DFT results

CsCl-type IrGa [Pm-3m] by LDA => mean atomic volume 14 Å3/atom; vs experimental value: volume 13.55 Å³/atom (diffraction)
Zn2SO [P-4m2] by PBE => mean atomic volume 16 Å3/atom
NaNCO [Cm] by r2SCAN => mean atomic volume 14 Å3/atom
BCRe$_{4}$Si$_{2}$Y$_{2}$ [C2/m] by MACE-MPA-0 (machine-learned potential) => mean atomic volume 16 Å3/atom
CoPdSi2 [P21] by PET-OMat-S (machine-learned potential) => mean atomic volume 13 Å3/atom
double perovskite AgBr$_{6}$Cs$_{2}$In by PET-OMat-S+D3(BJ) (machine-learned potential) => mean atomic volume 34 Å3/atom
Ga$_{3}$N$_{8}$Nb$_{3}$ [P-6] by SevenNet-l3i5 (machine-learned potential) => mean atomic volume 15 Å3/atom
VS2 [P-3m1] by PBE+D3(BJ) => mean atomic volume 16 Å3/atom
GaAl3P3As [R3m] by PET-MAD-S 1.6+D3(BJ) (machine-learned potential) => mean atomic volume 21 Å3/atom
AgBiCs$_{2}$I$_{6}$ double perovskite by PBEsol => mean atomic volume 43 Å3/atom
Bi$_{2}$SiZn [I-42d] by SevenNet-0 (machine-learned potential) => mean atomic volume 31 Å3/atom
CoNi2Si6 [Immm] by LDA => mean atomic volume 13 Å3/atom